1. Hg4STe3 (P3m1): vdW-DF-cx average volume per atom 31.8 A^3/atom
2. Co₂Ag₂Ni (I4mm, #107): DFT (r2SCAN) (remark: doubtful: it relaxed to a cell whose proportions differ from the given one's by over 8%) average volume per atom 13.5 A^3/atom
3. GaAl₄N₂P₃ (R3m, #160), (10-10) biaxial strain, ε = +0.8%: DFT (r2SCAN) average volume per atom 16.5 A^3/atom
4. indium(II) sulfide (P6₃/mmc, #194), under 2 GPa: HSE06+D3 average volume per atom 25.2 A^3/atom [observed: InS (Pnnm) at ambient pressure: volume = 23.29 Å³/atom (diffraction)]
5. Mo₂Sn₃S₆Se₄ (P3m1, #156): r²SCAN+rVV10 average volume per atom 22.2 A^3/atom
6. BiVCl₆ (R-3, #148), -1% axial strain in the [0001] direction: DFT (LDA) average volume per atom 22.0 A^3/atom
7. AlB2-type niobium diboride: hybrid DFT (HSE06) average volume per atom 9.1 A^3/atom
8. TiIr₂Ga (I4/mmm, #139), -1% axial strain in the [001] direction: HSE12s average volume per atom 14.1 A^3/atom
9. In₃Ag₂Co₂Sb₃ (P3m1, #156), -2.4% axial strain in the [1-100] direction: HSEsol+SOC average volume per atom 20.3 A^3/atom
10. La₄Zn₄Al₃In (Pm, #6): hybrid DFT (HSE06) average volume per atom 24.0 A^3/atom
11. SrAg₄Zn (P-6m2, #187), (0001) biaxial strain, ε = +1%: HISS average volume per atom 22.1 A^3/atom
12. Cu₃AsS₄ (P-43m, #215), (001) biaxial strain, ε = -2.4%: BEEF-vdW average volume per atom 18.9 A^3/atom [observed: unstrained Cu3AsS4 (Pmn21): volume = 18.46 Å³/atom (diffraction)]
13. Nb₂W₂CN₂ (P1, #1): DFT (r2SCAN) average volume per atom 11.6 A^3/atom
14. bismuth orthogermanate (I4/mmm, #139), +3% axial strain in the [110] direction: rev-vdW-DF2 average volume per atom 12.3 A^3/atom [observed: unstrained Bi4Ge3O12 (I-43d): volume = 15.22 Å³/atom (diffraction)]
15. Pd₂Rh₂Cu (Cmcm, #63): DFT (r2SCAN) average volume per atom 13.8 A^3/atom
16. Al2SSeTe (P1), P1 order with 52% unlike pairs: DFT (r2SCAN) average volume per atom 26.7 A^3/atom
17. La₄Au₃Li (Pmm2, #25): hybrid DFT (HSE06) average volume per atom 28.3 A^3/atom
18. SrAuGa₆ (P4/mmm, #123): MS-PBEl average volume per atom 20.2 A^3/atom
19. TiZrCN (P4/mmm, #123): DFT (r2SCAN) average volume per atom 11.3 A^3/atom
20. NpNi2 (R-3m): PET-OMat-S (machine-learned potential) (remark: doubtful: it relaxed to a cell whose proportions differ from the given one's by over 8%) average volume per atom 14.4 A^3/atom [observed: NpNi2 (Fd-3m): volume = 14.90 Å³/atom (diffraction)]
21. Li₄PtO₄ (I4/m, #87): HISS (remark: doubtful: it relaxed to a cell whose proportions differ from the given one's by over 8%) average volume per atom 10.2 A^3/atom
22. YScRh₂Te₂ (P-4m2, #115): SCAN0 average volume per atom 21.2 A^3/atom
23. Pb4AsSbBr2 (P2/m): DFT (r2SCAN) average volume per atom 32.5 A^3/atom
24. ZrCu2Si (P63/mmc): OFR2 average volume per atom 14.4 A^3/atom